| formula | symmetry | case | measured | method | remark | result |
|---|---|---|---|---|---|---|
| CaIrO3-type magnesium metasilicate | - | uniaxially strained by +2% along [010] | unstrained MgSiO3 (Pbca): volume 10.39 Å³/atom (diffraction) | r²SCAN | - | mean atomic volume 8.3 Å³/atom |
| Li1 Ni1 Pb1 Sc1 | F-43m | - | - | WC | - | me* 1.18 m0 |
| Co1 Mo1 Nb2 | P4/mmm | - | - | r²SCAN | - | mean atomic volume 15.7 Å³/atom |
| C1 N1 Ta2 V2 | Imm2 | - | - | PET-OMat-S (machine-learned potential) | - | heat of formation -0.61 eV per atom |
| O12 Pb3 Sr4 Zr1 | P-1 | - | - | CHGNet 0.3.0 (machine-learned potential) | - | mean atomic volume 15.1 Å³/atom |
| Be1 O2 Rb2 | Ibam | - | - | BEEF-vdW | - | K0 24 GPa |
| NiAs-type SnCu | - | biaxial ε∥ = -1.2%, (10-10) plane | - | HSE06 | - | strain energy per atom 2.511 meV per atom; average in-plane normal stress (+ tensile, − compressive) -1.723 GPa |
| Cd2 Cl2 S1 | P-3m1 | - | - | rev-vdW-DF2 | - | heat of formation -0.99 eV per atom |
| Ba3 Pb2 S6 Sn1 | C2 | - | - | LDA | doubtful: it includes the strain energy of another functional's geometry | heat of formation -1.36 eV per atom |
| B2 Cd1 O6 Si1 | R-3 | - | - | PBEsol | - | K0 171 GPa |
| Na4HgP2 | R-3m | - | - | PBEsol | - | heat of formation -0.34 eV per atom |
| Ni1 Si2 Y2 Zn1 | Pmm2 | P = 10 GPa | - | HSEsol | - | theoretical bandgap energy 0.00 eV |
| zinc-blende GaSb | F-43m | -1.5% biaxial strain in the (110) plane | unstrained GaSb (zincblende, F-43m): density 5.63 g/cm³ (300 K) | r²SCAN | - | density ρ 5.637 g/cm^3; average nearest-neighbor distance ⟨dNN⟩ 2.628 angstrom; d_min(Ga–first shell) 2.628 angstrom; distance from gallium to the furthest atom in its first coordination sphere 2.645 angstrom; strain along the (110) plane normal 0.851 % |
| Cd1 Sc2 | P63/mmc | - | - | vdW-DF-cx | - | DOS near EF (about ±0.2 eV) 0.819 states/eV per atom |
| Cl4 H2 K1 Tl1 | I422 | - | - | PBEsol | - | Debye temperature from elastic constants 177.4 K |
| As1 Ge3 Pb1 Sb3 Sr2 | Cm | - | - | PBEsol | - | mean atomic volume 28.1 Å³/atom |
| rhombohedral KNbO3 | R3m | +1.5% uniaxial strain along [1-100] | - | AM05 | - | theoretical direct band gap 2.933 eV |
| K1 La1 Se2 | R-3m | in the KSmSe2 lattice | - | PBEsol | - | frequency of the lowest Γ-point optical mode (negative values denote imaginary frequencies) 104.9 cm⁻¹ |
| Cu1 Pd2 Sn4 | R-3m | biaxial ε∥ = -0.8%, (10-10) plane | - | r²SCAN | without LO-TO splitting | highest phonon wavenumber at q = 0 (without LO–TO splitting) 222 cm⁻¹ |
| FeS (iron(II) sulfide) | P4/nmm | - | - | HSE06+D3(BJ) | - | DOS near EF (about ±0.2 eV) 0.279 states/eV per atom; average band velocity magnitude at EF 4.909 10⁵ m/s |
| Ge1 Si1 | P-6m2 | strained +1.2% in shear between [0001] and [11-20] | Si0.5Ge0.5 (diamond-type random alloy, Fd-3m): highest zone-centre phonon 490 cm⁻¹ (film, 300 K, Raman scattering) | PET-OMat-S (machine-learned potential) | without LO-TO splitting | highest phonon wavenumber at q = 0 (without LO–TO splitting) 448 cm⁻¹ |
| Ag1 Ga1 Pd2 | I4/mmm | - | - | r²SCAN | - | density ρ 10.69 g/cm^3; average nearest-neighbor distance ⟨dNN⟩ 2.725 angstrom; lattice constant a 4.131 angstrom; cell parameter along the c axis 7.111 angstrom; mean distance d_avg of the 12 nearest atoms from the Pd site 2.790 angstrom |
| Pd5 Rh1 | P4/mmm | (100)-plane biaxial strain: -3%, cell clamped out of plane | - | rev-vdW-DF2 | - | DOS near EF (about ±0.2 eV) 1.897 states/eV per atom; strain energy per atom 40.71 meV per atom; average in-plane normal stress (+ tensile, − compressive) -16.00 GPa |
| NaLiBaSnO4 | I-4 | - | - | r²SCAN | - | reciprocal of the direction-averaged inverse hole effective mass 2.047 m0; highest Γ-point phonon frequency of the simulation cell 640.5 cm⁻¹; excess enthalpy over a mechanical mixture of I-42m Li2BaSnO4 and I-42m Na2BaSnO4 -13.02 meV per atom |
| stannite copper zinc germanium sulfide | I-42m | uniaxially strained by +0.8% along [001] | - | MACE-MPA-0+D3(BJ) (machine-learned potential) | - | strain energy per atom 0.170 meV per atom; σ (uniaxial, tension positive) 0.374 GPa |
| Zn4SSe3 | I-42m | -1% uniaxial strain along [001] | - | r²SCAN | - | strain energy per atom 0.358 meV per atom; σ (uniaxial, tension positive) -0.517 GPa |
| Nb1 S1 Se3 W1 | P3m1 | - | - | SOGGA | doubtful: it includes the strain energy of another functional's geometry | heat of formation -0.79 eV per atom |
| K2NiF4-type rubidium tetrafluoromanganate(II) | - | - | - | r2SCAN+rVV10 | - | net magnetization 0.00 Bohr magnetons per atom |
| Cd1 F2 I2 Rb2 | I4/mmm | biaxial ε∥ = -1.5%, (001) plane | - | r²SCAN | - | theoretical bandgap energy 2.98 eV |
| C1 Hf4 O3 | P4/mmm | - | - | PBEsol | - | mean atomic volume 11.7 Å³/atom |
| ilmenite lithium niobate | - | strained +3% in shear between [1-100] and [11-20] | - | HSE06 | - | frequency of the lowest Γ-point optical mode (negative values denote imaginary frequencies) 145.8 cm⁻¹ |
| Pt5 W1 | P-62m | P = 3 GPa | - | OFR2 | - | mean atomic volume 15.0 Å³/atom |